First-principles data

A neutral Pb vacancy (next to 7 F) in Pb7F12Cl2 (space group P-6) (42-atom cell) was studied in HSE06, where its calculated widest DOS gap near the Fermi level EF equals 2.782 eV and its calculated HOMO-LUMO energy gap ΔEHL equals 2.782 eV.
Measurements on bulk SnZnO3 (R-3) find a band gap of 3.7 eV (powder, optical absorption). The (11-20) surface plane of ilmenite-type SnZnO3 (space group R-3, #148) (8.0 Å thick layer) was studied in LDA, where its calculated minimum direct band gap equals 1.382 eV.
The (100) surface plane of NbCuK2Se4 (space group Fddd, #70) (5.7 Å thick layer) was studied in HSE06, where its calculated Eg equals 1.28 eV.
Within mBEEF, the point defect W_Mo in Fe4MoTa (space group F-43m, #216) (1 in every 4 substituted) (remark: doubtful: it includes the strain energy of another functional's geometry) is found to have a substitution energy of 0.09 eV.
Within HSE06, the point defect V_O^{0} (next to 3 Al) in AlIn3O6 (space group P-6m2, #187) (30-site supercell) is found to have a calculated widest DOS gap near the Fermi level EF of 2.240 eV and a calculated HOMO-LUMO energy gap ΔEHL of 0.000 eV.
The point defect V_Ni^{0} in NiMgSi (space group I4/mmm, #139) (30-site supercell) was studied in HSE06, where its density of states N(E) averaged over approximately EF ± 0.4 eV equals 0.300 states/eV per atom.
Within PBEsol, the point defect Fe_Ni^{0} in NiPt2Fe9 (space group P4/mmm, #123) (48-site supercell) is found to have an average outward movement of the atoms coordinating the defect site of 0.003 Å and a max. displacement of host atoms of 0.026 Å.
Rb2PoCl6 (space group I4/m) was studied in PBEsol, where its single-crystal elastic constant C33 equals 14.36 GPa, its single-crystal elastic constant C44 equals 2.57 GPa, its Poisson's ratio (Voigt–Reuss–Hill average) equals 0.344, its aggregate compressional wave velocity VP equals 2.040 km s⁻¹, its vt (polycrystal) equals 0.996 km s⁻¹ and its Debye temperature (elastic) equals 106.3 K.
Na substituting for Hf in AlB2-type HfB2 (space group P6/mmm) (1 in 8) was studied in PBEsol, where its density of states N(E) averaged over approximately EF ± 0.4 eV equals 0.139 states/eV per atom.
Within r2SCAN+rVV10+SOC, the (010) surface of K2Li2HfSe4 (space group C2/m) (4.0 Å film) (remark: doubtful: it includes the strain energy of another functional's geometry) is found to have a surface energy per unit area of 0.38 J/m^2.
The (001) surface plane of ZnMg2O3 (space group P4/nmm, #129) (12.7 Å thick layer) was studied in HSE06, where its surface energy per unit area equals 0.64 J/m^2.
Within PBEsol, Bi substituting for In in wurtzite InAs (space group P63mc) (1 in 18) (remark: doubtful) is found to have a substitution energy of 1.26 eV.
Within PET-MAD-S 1.6 (machine-learned potential), the (100) surface of KLiCrO4 (space group I-4) (8.3 Å film) is found to have a surface energy per unit area of 0.27 J/m^2.
Sc4N2O3 (space group C2/m) was studied in r²SCAN, where its formation energy equals -2.93 eV atom⁻¹.
Within PBEsol, Al3AgP2Te2 (space group P-4m2, #115) is found to have a V/N of 24.8 Å3/atom.
Within SevenNet-l3i5 (machine-learned potential), Cu2SiTe3 (space group Imm2, #44) is found to have a V/N of 26.6 Å3/atom.
In experiments on undoped Si (4-layer polytype, P63/mmc), the band gap is 1.2 eV (optical transmission). The point defect Te_Si in hexagonal diamond Si (space group P63/mmc, #194) (1 in every 72 substituted) was studied in HSE06, where its calculated widest DOS gap near the Fermi level EF equals 0.609 eV.
The (11-20) surface plane of Al2Ag2Co (space group R3m, #160) (5.6 Å thick layer) was studied in HSE06, where its vacuum work function equals 4.03 eV.
The (10-10) surface plane of CoMn5 (space group P-62m, #189) (11.1 Å thick layer) was studied in PBEsol (remark: doubtful), where its surface energy per unit area equals 3.25 J/m^2.
Within r2SCAN+D3(BJ), BeMgC (space group F-43m, #216) is found to have an orientationally averaged effective hole mass (harmonic average) of 0.405 m0 and an E_mix (ref. Mg2C and Be2C, both Fm-3m) of 226.5 meV atom⁻¹.
Au2MgF8 (space group C2/m, #12) was studied in HSE06+D3, where its length of lattice vector a equals 8.938 Å, its b lattice parameter equals 6.474 Å, its unit cell dimension c equals 5.465 Å, its theoretical density equals 6.104 g cm⁻³, its average nearest-neighbor distance equals 1.928 Å and its β (conventional cell) equals 101.1 degrees.
TaPd2Cu (space group I4/mmm) was studied in PBEsol, where its formation energy equals -0.35 eV atom⁻¹.
Within HSE06, the (100) surface plane of NiRh4Ir4 (space group I4/mmm, #139) (8.0 Å thick layer) is found to have a density of states N(E) averaged over approximately EF ± 0.2 eV of 0.813 states/eV per atom.
The (10-11) surface plane of Sn6V6Hf (space group P6/mmm, #191) (4.1 Å thick layer) was studied in optB88-vdW, where its density of states N(E) averaged over approximately EF ± 0.2 eV equals 1.001 states/eV per atom.
Within MGGAC, the (10-10) surface plane of Pd6Ca2As3 (space group P-62m, #189) (18.9 Å thick layer) is found to have a vacuum work function of 3.85 eV.
As measured, bulk RhTa (phase not stated) has a band gap of 0 eV (a metal, no gap). Within HISS+SOC, the (101) surface plane of RhTa (space group P4/mmm, #123) (4.6 Å thick layer) is found to have a calculated Eg of 0.00 eV.
Within HISS, the (110) surface plane of HgIn4Se3 (space group Pmn21, #31) (12.0 Å thick layer) is found to have a calculated minimum direct band gap of 0.795 eV.
FeNi2Pt4 (space group Immm) was studied in MS-PBEl (remark: doubtful: it includes the strain energy of another functional's geometry), where its E_mix (ref. FeNi6 and FePt6, both Immm) equals -96.81 meV atom⁻¹.
V2WO5N (space group Pc, #7) (far configuration) was studied in HSE06, where its density of states N(E) averaged over approximately EF ± 0.4 eV equals 0.015 states/eV per atom, its net spin magnetization integrated over the cell equals 6 μ_B and its maximum atom-resolved spin moment equals 1.452 μ_B.
Within r²SCAN, the point defect Mo_Ta in NiFe3Ta2 (space group R-3m, #166) (1 in every 8 substituted) is found to have a density of states N(E) averaged over approximately EF ± 0.4 eV of 0.929 states/eV per atom, a DOS spin polarization near EF of -4.28 %, a net spin magnetization integrated over the cell of 14.95 μ_B and a maximum atom-resolved spin moment of 1.776 μ_B.
BaZnTiSe4 (space group P4/nbm) was studied in r²SCAN, where its orientationally averaged effective hole mass (harmonic average) equals 0.769 m0.
Within LDA, 4H-NbSe2 is found to have a density of states N(E) averaged over approximately EF ± 0.4 eV of 0.740 states/eV per atom.